First-principles data

ordered Ga0.25Al0.75N [P-43m, cubic], +1.8% shear strain between [001] and [110]
functional: PBEsol0
calculated minimum vertical band gap: 5.217 eV
lab value: Ga0.25Al0.75N (alloy, wurtzite, P63mc): band gap = 5.25 eV (film, 300 K, deep-UV photoluminescence)

ZnAu2GeS4 [I-42m, tetragonal], on the lattice of Au2ZnSnS4
functional: HSE06 hybrid DFT
calculated minimum vertical band gap: 0.470 eV

ZrSi2O6 [C2, monoclinic]
functional: GW (G0W0 from PBE)
calculated minimum vertical band gap: 7.670 eV

ordered Sn0.5Ge0.5O2 [P2_1/c, monoclinic], +1% biaxial strain in the (001) plane
functional: rigid-ion Morse (force field)
cell volume per atom: 10.8 Å^3/atom

OsZrBa3O7 [I4mm, tetragonal]
functional: SevenNet-0 (machine-learned potential)
lowest optical phonon frequency at Γ (imaginary shown as negative): 55.64 1/cm

SnPbS2 [R3m, rhombohedral]
functional: r2SCAN meta-GGA
electron band mass: 0.40 m_e

Ta2LiCsO6 [R3m, rhombohedral]
functional: DFT (PBE)
remark: doubtful: the k-points may have missed a band edge, or a crossing of bands
electron band mass: 1.01 m_e

SnCSi2O8 [Cmmm, orthorhombic]
functional: MACE-MPA-0 (machine-learned potential)
remark: without LO-TO splitting
highest optical phonon frequency at Γ: 932 1/cm

Sn2PbSrO6 [Amm2, orthorhombic], +3% uniaxial strain along [010], other dimensions held
functional: DFT (PBE)
average distance from each atom to its closest neighbor: 2.194 Å
minimum distance from Sn to its nearest neighbors: 2.062 Å
longest Sn–X distance (X = first-shell neighbor): 2.179 Å

B2NP [Cm, monoclinic]
functional: PBE+D3(BJ)
K_0: 193 GPa

wurtzite GaP
functional: DFT (PBE)
Voigt–Reuss–Hill shear modulus: 50.75 GPa
E_VRH: 124.7 GPa
elastic modulus C11: 150.7 GPa
elastic modulus C12: 46.65 GPa
elastic modulus C13: 29.74 GPa
lab value: GaP (F-43m): shear modulus = 55.3 GPa (isotropic average of measured elastic constants), Young's modulus = 140 GPa

ZnTe [F-43m], +2.4% biaxial strain in the (001) plane
functional: PBEsol+D3
calculated electronic band gap: 0.78 eV
lab value: unstrained ZnTe (F-43m): band gap = 2.3 eV (300 K)

MnZnTe2 [Cm, monoclinic], on the lattice of CdMnTe2
functional: PBE+U
highest spin magnetic moment among all atomic sites: 4.597 Bohr magnetons

Ge3Si2C [Cm, monoclinic], +1.5% shear strain between [001] and [010]
functional: DFT (PBEsol)
shear stress component: 0.628 GPa

Ti4C3N [Pm-3m], +1.5% uniaxial strain along [001]
functional: PET-MAD-S 1.6 (machine-learned potential)
E_strained − E_unstrained: 3.246 meV/atom
axial stress under uniaxial loading (tensile positive): 6.736 GPa

Cd3HgZn2S6 [Cm]
functional: SCAN
electron band mass: 0.14 m_e

VTaN2 [P-6m2, hexagonal], at 6 GPa
functional: DFT (PBEsol)
cell volume per atom: 9.4 Å^3/atom

InBN2 [P-6m2]
functional: rev-vdW-DF2
cell volume per atom: 16.9 Å^3/atom

CoFe [Pm-3m, cubic], on the lattice of FePd
functional: rev-vdW-DF2
mean density of states in a window of roughly ±0.2 eV centred on E_F: 0.790 states/eV per atom
average band velocity magnitude at E_F: 3.287 10⁵ m/s
electron spin polarization in an energy window around E_F: -59.95 %
highest spin magnetic moment among all atomic sites: 2.954 Bohr magnetons
lab value: unstrained Fe0.5Co0.5 (B2, Pm-3m): ordered moment = 3 μB (for Fe, ordered alloy, approximate value, polarised neutron diffraction)

ordered Ge0.5Si0.5C [R3m, rhombohedral], -0.5% biaxial strain in the (11-20) plane
functional: DFT (PBEsol)
unit cell dimension a: 3.145 Å
lattice parameter c: 15.38 Å
density: 4.701 g/cm^3
average distance from each atom to its closest neighbor: 1.897 Å
minimum distance from Ge to its nearest neighbors: 1.940 Å
longest Ge–X distance (X = first-shell neighbor): 1.980 Å

AlIn3O6 [R3], -1.6% biaxial strain in the (0001) plane
functional: DFT (PBE)
ε_zz (z normal to the (0001) plane): 1.419 %

ordered Sc0.75Ga0.25N [R-3m, rhombohedral], on the lattice of Sc3InN4
functional: DFT (PBEsol)
lowest optical phonon frequency at Γ (imaginary shown as negative): 72.13 1/cm
ε_∞ (isotropic average): 10.42
n_∞ (orientational average): 3.228

ordered Sn0.5Ge0.5 [P3m1, trigonal]
functional: SCAN
cell volume per atom: 28.9 Å^3/atom

PbAg3P7 [P2_1/m, monoclinic]
functional: DFT (PBEsol)
E_f: -0.03 eV atom⁻¹